First-principles data

crystal, symmetry, system, method, result, observed
sillenite-type Bi₁₂TiO₂₀, -, -, B3LYP, formation energy -1.39 eV per atom, -
Li₂In₂SiS₆, #9, -, revPBE+D3, length of lattice vector a 11.933 angstrom; b lattice parameter 6.805 angstrom; c 11.957 angstrom; β 110.75 °, "a = 12.074, b = 7.022, c = 12.08 Å (single crystal, 296 K, single-crystal diffraction, on the paper's own axes)"
bismuth thiophosphate, #73, -, MS2, length of lattice vector a 11.152 angstrom; b lattice parameter 10.711 angstrom; c 19.669 angstrom, "a = 10.601, b = 11.112, c = 19.661 Å (diffraction, on the paper's own axes)"
nickel orthotellurate, #146, geometry: r2SCAN+U, r2SCANh, calculated Eg (direct) 3.04 eV, "band gap = 2.6 eV (single crystal, optical transmittance)"
trisodium hexafluoroaluminate, #14, -, r2SCANh, V/N 11.4 Å³ per atom, volume = 11.75 Å³/atom (diffraction)
almandine garnet Fe₃Al₂Si₃O₁₂, -, -, DFT-PBEsol, compression modulus 171 GPa, bulk modulus = 178 GPa (almandine)
Na2Mg(CO3)2, R-3, -, HSEsol, elastic stiffness constant C33 105 GPa; elastic stiffness constant C44 24.1 GPa; elastic stiffness constant C66 69.0 GPa, -
boron subphosphide, #166, -, rVV10, V/N 8.8 Å³ per atom, -
ferric oxychloride, #59, -, DFT-HSE06, calculated Eg (direct) 3.36 eV, -
NaAlGe, #129, -, AM05, length of lattice vector a 4.138 angstrom; c 7.404 angstrom, "a = 4.164, c = 7.427 Å (diffraction)"
Tl₂SnS₃, #12, -, r2SCAN+rVV10, formation energy -0.50 eV per atom, -
strontium aluminum niobate, #225, -, revPBE, static relative permittivity 34.0, "static permittivity = 31 (ceramic, microwave frequency)"